Computed values

| Formula | Space group | System | lab value | Method | Volume per atom [Å³/atom] |
|---|---|---|---|---|---|
| α-Ti | P6_3/mmc | +2.4% biaxial strain in the (0001) plane | unstrained Ti (P63/mmc): volume = 17.64 Å³/atom (diffraction) | LDA | 16.7 |
| HfSSe | R3m | - | - | r2SCAN+rVV10 | 23.6 |
| CdCu2Sn | P-6m2 | -1.2% biaxial strain in the (11-20) plane | - | PET-OMat-S (machine-learned potential) | 18.9 |
| TiGeO4 | Cmmm | - | - | SevenNet-0 (machine-learned potential) | 10.3 |
| N4NbZr3 | I4/mmm | - | - | r²SCAN | 11.7 |
| C5Mo4Ti4 | Cm | - | - | r²SCAN | 12.0 |
| Al3Ga3In2N8 | Pm | -3% biaxial strain in the (001) plane | - | PET-OMat-S (machine-learned potential) | 11.8 |
| ε-FeSi-type NiSi | - | +2.4% uniaxial strain along [111] | unstrained NiSi (Pnma): volume = 12.10 Å³/atom (diffraction) | MACE-MPA-0 (machine-learned potential) | 11.3 |
| Mg3O4Zn | R3m | - | - | MACE-MPA-0+D3(BJ) (machine-learned potential) | 9.6 |
| Si4Ti3Zr | Pm | +1.2% biaxial strain in the (100) plane | - | PET-MAD-S 1.6 (machine-learned potential) | 15.9 |
| C2SiW | Pmn2_1 | +2.25% biaxial strain in the (010) plane | - | PET-OMAD-S (machine-learned potential) | 11.8 |
| MoSe3Te5W3 | Pm | +0.8% uniaxial strain along [010] | - | PBE+D3(BJ) | 23.0 |
| B3N5Sb2 | R3m | - | - | MACE-MPA-0 (machine-learned potential) | 10.3 |
| ε-FeSi | P213 | +1.6% uniaxial strain along [001] | - | PBE | 11.1 |
| ZrSi3C2Ge2 | Pm | - | - | r²SCAN | 16.4 |
| O6Pb2SnTi | P4/mmm | - | - | PBEsol | 12.8 |
| NTi | - | +1.5% uniaxial strain along [111] | unstrained NTi (Fm-3m): volume = 9.49 Å³/atom (diffraction) | GFN1-xTB (tight binding) | 9.2 |
| HfMoN2 | P-6m2 | +0.8% uniaxial strain along [1-100] | - | PET-OMat-S (machine-learned potential) | 12.6 |
| PbHgTe2 | P-4m2 | - | - | PBEsol | 40.4 |
| NbP | I4_1md | - | - | PBE | 16.0 |
| C4Mo3Ti | C2/m | - | - | PBEsol | 10.0 |
| ZnNiPCl | I-4m2 | at 1.5 GPa | - | PET-OMAD-S (machine-learned potential) | 15.9 |
| Mg2PbSeTe2 | Imm2 | +2% uniaxial strain along [010] | - | r²SCAN | 35.5 |
| Ag3In2Sn | P4/mmm | +1.5% uniaxial strain along [100] | - | LDA | 19.7 |